First-principles data

When SiC (51-layer polytype, R3m) is measured, the volume is 10.34 Å³/atom (diffraction). According to LDA, hexagonal SiC [P-6m2, No. 187] has an atomic volume of 13 Å^3/atom. According to r2SCAN, Ta3Hg [Pm-3n] (remark: without LO-TO splitting) has a highest optical phonon frequency at Γ of 211 cm-1. According to PET-MAD-S 1.6 (machine-learned potential), tetragonal Cs2PbCl2At2 [I4/mmm, No. 139] has an atomic volume of 46 Å^3/atom. According to r2SCAN+D3(BJ), triclinic AlSeCl7 [P1, No. 1] (at 2 GPa) has a theoretical Eg of 3.2 eV. According to r2SCAN, monoclinic NiBi2 [C2/m, No. 12] (+2.4% uniaxial strain along [001]) has a theoretical Eg of 0.0 eV. At the BEEF-vdW level, tetragonal In2GaAlP4 [P-4m2, No. 115] shows an atomic volume of 24 Å^3/atom. According to PBEsol, trigonal Al3NAs2 [P3m1, No. 156] (remark: without LO-TO splitting) has a highest optical phonon frequency at Γ of 696 cm-1. According to HSE06, trigonal HfZr2C3 [P3m1, No. 156] (+1.6% biaxial strain in the (0001) plane) has an atomic volume of 16 Å^3/atom. At the r2SCAN level, hexagonal TaNb2N3 [P63/mmc, No. 194] shows a theoretical Eg of 0.0 eV. According to BEEF-vdW, rhombohedral Tl2SrPbBr6 [R3, No. 146] has an atomic volume of 41 Å^3/atom. At the LDA level, CaAlAg4 [F-43m] shows an electronic density of states near the Fermi level (within about 0.2 eV) of 0.475 states/eV per atom. At the r2SCAN+D3(BJ) level, trigonal Au2AgSn2 [P-3m1, No. 164] shows an E_f of -0.1 eV/atom. At the r2SCAN level, trigonal ZnNbF6 [P312, No. 149] (at 20 GPa) shows a volume change of -18.35 %. At the PBEsol level, MgCdHg2Se4 [Pm] shows an E_f of -0.5 eV/atom. At the PBEsol level, rhombohedral Ca2PtAu3 [R-3m, No. 166] shows an electronic density of states near the Fermi level (within about 0.2 eV) of 0.445 states/eV per atom, a Voigt–Reuss–Hill shear modulus of 42.30 GPa, a Hill-averaged Young's modulus of 112.6 GPa, a single-crystal elastic constant C11 of 166.2 GPa, a single-crystal elastic constant C12 of 88.11 GPa and a single-crystal elastic constant C13 of 74.34 GPa. At the evGW@r2SCAN level, Ge2BiSbSe5 [Cm] (+0.5% uniaxial strain along [100]) shows a theoretical direct gap Eg,dir of 0.486 eV.